With r²SCAN+D3(BJ), we obtain for monoclinic nitrogen (space group #12) (at p = 2 GPa) (remark: doubtful) a hole effective mass (harmonic mean over directions) of 3.646 m_e.
With M08-SO, we obtain for orthorhombic Ag1 Au1 Ba4 O6 (space group #63) (at p = 20 GPa) a computed Eg (direct) of 5.432 eV.
Calculations on monoclinic Cu5 Mn1 Ni1 (space group #8) with PET-OMat-S (machine-learned potential) (remark: not the ground state) yield a lowest Γ-point phonon frequency excluding acoustic modes (imaginary reported as negative) of 109.4 cm-1.
With AM05, we obtain for orthorhombic B4 Co1 Cu1 Fe2 (space group #44) (uniaxial strain ε = -2.4% along [100]) a density of states within about 0.2 eV of the Fermi energy of 0.571 states/eV per atom, a spin polarization near EF of -40.59 % and a largest local magnetic moment (spin contribution) of 0.773 μ_B.
With r²SCAN, we obtain for monoclinic Bi1 Na2 S2 Sc1 Se2 (space group #10) (+1% (001) biaxial strain) a strong-absorption onset (α = 10 μm⁻¹) of 2.644 eV, a reflectance at 589 nm of 27.66 %, an optical constant n at 589 nm of 3.219, an extinction coefficient k at 589 nm of 0.001, an optical constant n at 193 nm of 0.808 and an extinction coefficient k at 193 nm of 1.555.
Calculations on tetragonal ordered Si₀.₅Ge₀.₅S₂ (space group #82) (-1% (100) biaxial strain) with HSE12s yield a computed Eg (direct) of 3.969 eV.
With r²SCAN+rVV10, we obtain for orthorhombic Al2 Co1 Pd6 (space group #69) (remark: not the ground state) a density of states within about 0.2 eV of the Fermi energy of 0.440 states/eV per atom, a spin polarization near EF of -28.43 % and a largest local magnetic moment (spin contribution) of 2.037 μ_B.
With r²SCAN, we obtain for monoclinic Cl2 Hg1 O2 Pb2 (space group #12) a V/N of 22.3 Å³ per atom.
With PET-OMAD-S (machine-learned potential), we obtain for tetragonal Ca1 Cu1 Ga2 Pd1 (space group #119) a bulk modulus B of 76 GPa.
With r²SCAN, we obtain for orthorhombic Ga2 In1 N6 Sc3 (space group #38) (+2% (001) biaxial strain) a hole effective mass (harmonic mean over directions) of 0.213 m_e, an elastic strain energy of 6.554 meV per atom and an average in-plane stress (tensile positive) of 4.127 GPa.
With r²SCAN, we obtain for sphalerite-type cadmium selenide a hole effective mass (harmonic mean over directions) of 0.228 m_e, a Hill-averaged shear modulus GH of 15.32 GPa, a modulus of elasticity (Hill average) of 41.87 GPa, a C11 of 63.52 GPa and a C12 of 46.49 GPa. In experiments on CdSe (F-43m), the Young's modulus is 53 GPa (film, on GaSb (211)B substrate, nanoindentation). In experiments on CdSe (P63mc), the hole mass is 0.6 m_e (density-of-states) and the shear modulus is 15.3 GPa.
With SOGGA11, we obtain for V11Mo (space group Immm) a V/N of 14.3 Å³ per atom.
With HSE06, we obtain for tetragonal Cd1 Ge1 Rb2 Te4 (space group #121) a formation energy per atom of -0.70 eV per atom.
With SevenNet-0 (machine-learned potential), we obtain for rhombohedral Ga1 La1 Y3 Zn3 (space group #166) (R3̄m-ordered, unlike-pair fraction 25%) a formation energy per atom of -0.43 eV per atom.
With HSE06, we obtain for cubic F3 H1 Li4 (space group #221) (remark: doubtful: the differences between the cells may be largely numerical noise or rounding) a hole effective mass (harmonic mean over directions) of 2.102 m_e.
Calculations on A15 V3Au (space group Pm-3n) (-0.75% biaxial strain in the (111) plane) with PET-MAD-S 1.6 (machine-learned potential) yield a V/N of 14.1 Å³ per atom. In the lab, unstrained V3Au (Pm-3m) shows a volume of 15.57 Å³/atom (diffraction).
With GGA-PBEsol, we obtain for monoclinic Al1 Hg1 In1 S2 Te2 (space group #5) a V/N of 28.6 Å³ per atom.
Calculations on Na3Ag3As2 (space group R-3m) with Hartree-Fock yield a strong-absorption onset (α = 10 μm⁻¹) of 6.037 eV, a reflectance at 589 nm of 15.52 %, an optical constant n at 589 nm of 2.300, an extinction coefficient k at 589 nm of 0.000, an optical constant n at 193 nm of 3.357 and an extinction coefficient k at 193 nm of 0.722.
Calculations on monoclinic Al1 Pd2 (space group #12) with HSE06 yield a density of states within about 0.2 eV of the Fermi energy of 0.221 states/eV per atom.
With GGA-PBEsol, we obtain for tetragonal Cu1 Nb3 (space group #129) a V/N of 16.2 Å³ per atom.
With r²SCAN+D3(BJ), we obtain for rhombohedral Bi2 S1 Se2 (space group #160) a V/N of 28.0 Å³ per atom.
With r²SCAN, we obtain for tetragonal Rh4 Y3 Zr1 (space group #123) (+2% (001) biaxial strain) a computed Eg of 0.00 eV.
Calculations on Sn2Ge3Te5 (space group R-3m) with PET-OMat-S (machine-learned potential) yield a lowest Γ-point phonon frequency excluding acoustic modes (imaginary reported as negative) of -78.73 cm-1.
With PBEsol+D3(BJ), we obtain for tetragonal Pd1 Sb2 U1 (space group #129) a magnetic moment of 0.00 μB/atom.